Computed values

crystal, symmetry, case, theory, remark, result, experiment
NiFe, P4/nmm, -2% biaxial strain in the (110) plane, PET-OMat-S (machine-learned potential), -, volume 11.1 Å³ per atom, unstrained NiFe (P4/mmm): volume = 11.49 Å³/atom (diffraction)
HfZrGe₂O₈, C222, -, GGA-PBEsol, -, volume 12.3 Å³ per atom, -
Sn3SSeTe, P3m1, -, PET-MAD-S 1.6 (machine-learned potential), without LO-TO splitting, highest zone-center phonon frequency 184 cm⁻¹, -
TaNbBi₂, Imm2, -, GGA-PBE, -, lowest optical phonon at the zone centre (negative if imaginary) 75.94 cm⁻¹, -
brannerite-type ZnV₂O₆, -, -1.6% biaxial strain in the (001) plane, GGA-PBEsol, -, calculated smallest direct gap 2.320 eV, "unstrained ZnV2O6 (C2/m): smallest direct gap = 2.6 eV (powder, diffuse reflectance)"
Ba2SbTaO6, P4/mmm, -, r²SCAN, -, lattice constant a 4.203 Å; lattice constant c 8.536 Å; density 7.414 g/cm³; mean distance to the nearest neighbour 2.230 Å, -
Ag₆NAs, P6̄m2, -, GGA-PBEsol, -, formation energy 0.55 eV per atom, -
Pd₄GeTi, P6̄m2, at 6 GPa, MACE-MPA-0 (machine-learned potential), -, volume 14.9 Å³ per atom, -